[rev-vdW-DF2] HgF (space group No. 139): ΔEf = -1.23 eV per atom [measured: formation enthalpy -242.7 kJ/mol (tetragonal, 298 K)]
[PET-OMat-S (machine-learned potential)] Li (space group Im-3m), started as bcc: Hill shear modulus = 3.77 GPa, VRH Young's modulus = 10.32 GPa, C11 = 13.96 GPa, C12 = 12.72 GPa, C44 = 9.79 GPa, polycrystalline Poisson's ratio ν (Hill average) = 0.369 [measured: shear modulus 4.3 GPa (bcc), Young's modulus 11.47 GPa (bcc, 83 K), C11 13.5 GPa (cubic, single crystal, 298 K, adiabatic), C12 11 GPa (A2, single crystal, 298 K, adiabatic), C44 9.6 GPa (single crystal), Poisson's ratio 0.359 (bcc)]
[PBE] LaBiAl2O6 (space group R32): ΔEf = -2.69 eV per atom
[PBE] Ca₂Hg₃Ge (space group No. 166): a-axis lattice constant = 5.888 Å, unit-cell parameter c = 15.15 Å, D_calc = 8.264 g/cm3, mean NN distance = 3.131 Å, minimum first-shell distance around Ge = 3.044 Å, longest Ge–neighbour distance in the first coordination sphere = 3.044 Å